Calculated properties

rVV10 predicts that alpha-SnSe in Pnma, #62 (strained +2.4% in shear between [001] and [100]) has a strain energy of 0.607 meV/atom and a shear component of the stress tensor of 0.281 GPa. PET-OMat-S (machine-learned potential) predicts that Ge6S3Se2Te in P2/m has a lowest q = 0 optical phonon frequency ν$_{opt}$ (minus sign if imaginary) of -128.7 cm^-1. HSE06@PBE predicts that Na$_2$ZnSiO$_4$ in Pc, #7 ((001)-plane biaxial strain: -2.4%) has a calculated band gap of 5.2 eV. DFT (LDA) gives Rb$_2$InGaSe$_4$ (rubidium indium gallium selenide) in I$\bar{4}$2m, #121 (remark: doubtful) an average electron effective mass of 0.21 m_e. optB88-vdW predicts that antifluorite Rb$_2$S in Fm$\bar{3}$m, #225 has a calculated direct gap E$_g$,dir of 2.299 eV. DFT-PBEsol gives the Ca-Mg-Y compound CaMg$_4$Y in P$\bar{6}$m2, #187 ((0001)-plane biaxial strain: -1.6%) an atomic volume of 26 Å³ per atom. rev-vdW-DF2 predicts that GeTiO$_3$ in R$\bar{3}$, #148 has an atomic volume of 14 Å³ per atom. DFT (r2SCAN) predicts that ZnSiN$_2$ in P3m1, #156 has a reciprocal of the direction-averaged inverse hole effective mass of 0.728 m_e. PET-OMAD-S (machine-learned potential) predicts that Sc$_3$NbN$_4$ (scandium niobium nitride) in Pm$\bar{3}$m, #221 has a bulk modulus B$_0$ of 230 GPa. GW (G₀W₀@PBE) gives CsBe$_2$BO$_3$F$_2$ in R32, #155 a calculated direct gap E$_g$,dir of 8.714 eV. In the lab, it shows an optical gap of 8.23 eV (UV absorption edge). DFT (r2SCAN) gives VGeSn in Fdd2, #43 a DOS within ~0.2 eV of E$_F$ of 0.277 states/eV per atom, a spin polarization P close to the Fermi level of -12.50 % and a highest spin moment of any atom of 1.092 μB. PET-MAD-S 1.6 (machine-learned potential) predicts that Ag$_2$AlInTe$_4$ (silver aluminum indium telluride) in I$\bar{4}$, #82 ((001)-plane biaxial strain: -0.8%) has a strain energy of 0.498 meV/atom and a ⟨σ$_∥$⟩ (tension positive) of -0.309 GPa. DFT (r2SCAN) gives w-BN in P6$_3$mc, #186 (+3% uniaxial deformation along [0001]) a lowest q = 0 optical phonon frequency ν$_{opt}$ (minus sign if imaginary) of 479.8 cm^-1 and a ⟨ε$_∞$⟩ of 4.516. Experimentally, unstrained BN (F-43m) has an electronic permittivity of 4.46. PET-OMat-S (machine-learned potential) predicts that orthorhombic MgSiN$_2$ in Pna2$_1$, #33 ((010)-plane biaxial strain: +2%) has an atomic volume of 11 Å³ per atom. SevenNet-0 (machine-learned potential) gives SrAl$_2$ZrO$_6$ (strontium aluminum zirconium oxide) in Imm2, #44 a ΔH$_f$ of -3.1 eV atom⁻¹. DFT-PBEsol predicts that HfTa$_2$WC$_4$ (hafnium tantalum tungsten carbide) in R3m, #160 (-3% (0001) biaxial strain, out-of-plane dimension fixed) has a calculated band gap of 0.0 eV. DFT-PBEsol predicts that K$_4$ZnP$_2$ (potassium zinc phosphide) in R$\bar{3}$m, #166 ((0001)-plane biaxial strain: +4.5%) has a strain energy of 15.52 meV/atom and a ⟨σ$_∥$⟩ (tension positive) of 1.523 GPa. hybrid DFT (HSE06) gives YIn$_2$Cu$_3$O$_6$ (yttrium indium copper oxide) in C2/m, #12 a calculated direct gap E$_g$,dir of 2.454 eV. DFT-PBE gives Li$_2$BiNbSe$_6$ (lithium bismuth niobium selenide) in P4/m, #83 (under 2 GPa pressure) a DOS within ~0.2 eV of E$_F$ of 0.342 states/eV per atom. DFT (LDA) predicts that Ti$_8$CN$_3$ in C222, #21 (under 12 GPa pressure) has an atomic volume of 12 Å³ per atom. DFT-PBE gives EuPbS$_2$ (europium lead sulfide) in R$\bar{3}$m, #166 ((0001)-plane biaxial strain: -3%) an atomic volume of 26 Å³ per atom. SevenNet-l3i5 (machine-learned potential) predicts that Fe2IrGa in Fm-3m has a ΔH$_f$ of -0.1 eV atom⁻¹. DFT (r2SCAN) predicts that HfZr$_2$MoN$_4$ (hafnium zirconium molybdenum nitride) in C2/m, #12 has a DOS within ~0.2 eV of E$_F$ of 0.171 states/eV per atom. DFT-PBEsol predicts that Sc$_2$InYN$_4$ (scandium indium yttrium nitride) in P4/mmm, #123 has a bulk modulus B$_0$ of 189 GPa. DFT (r2SCAN) gives NbAs (niobium arsenide) in I4$_1$md, #109 an arithmetic mean of the Voigt and Reuss shear moduli of 86.60 GPa, a modulus of elasticity (Hill average) of 222.4 GPa, a C11 of 288.6 GPa, a C12 of 140.4 GPa, a C13 of 115.5 GPa and a C33 of 237.2 GPa. AM05 gives hexagonal CdS a C33 of 85.76 GPa, a C44 of 14.44 GPa, a Poisson's ratio (Voigt–Reuss–Hill average) of 0.364, a v$_L$ (polycrystal) of 4.076 km/s, a transverse elastic wave velocity in the polycrystal of 1.882 km/s and a Debye temperature (elastic) of 214.9 K. Experimentally, it has a C33 of 95.2 GPa (greenockite, single crystal), a C44 of 14.87 GPa (hexagonal, single crystal, 298 K), a Poisson's ratio of 0.38 (hexagonal, 293 K, polycrystal average from single-crystal data), a longitudinal speed of sound of 4.24 km/s (wurtzite), a transverse speed of sound of 1800 m/s (hexagonal, point group 6mm, single crystal, shear mode) and a Debye temperature of 215 K (wurtzite, calorimetric, low-temperature limit). MACE-MPA-0 (machine-learned potential) predicts that the Ag-Cu-Al compound AgCuAl$_2$ in Pmm2, #25 (remark: without LO-TO splitting) has a top zone-centre optical mode of 309 cm^-1. DFT (r2SCAN) predicts that L12-ordered Cu$_3$Ag ((001)-plane biaxial strain: +2%) has a lowest q = 0 optical phonon frequency ν$_{opt}$ (minus sign if imaginary) of 114.6 cm^-1. DFT-PBEsol gives LiCuSb in P63mc a bulk modulus B$_0$ of 60 GPa. DFT-PBE predicts that PdNiSi in P3m1 has an atomic volume of 13 Å³ per atom. PBE0@PBE predicts that AlInN$_2$ (aluminum indium nitride) in P2/m, #10 (P2/m ordering, 67% unlike pairs) has a calculated direct gap E$_g$,dir of 3.704 eV. In experiments on Al0.5In0.5N (alloy, wurtzite, P63mc), the optical gap is 2.56 eV (film, sputtered on sapphire, degenerate n-type 10^20-10^21 cm-3, Burstein-Moss shifted). DFT (LDA) predicts that Tl$_2$SnTe$_3$ (thallium tin telluride) in C2/m, #12 ((001)-plane biaxial strain: -2.4%) has an atomic volume of 32 Å³ per atom.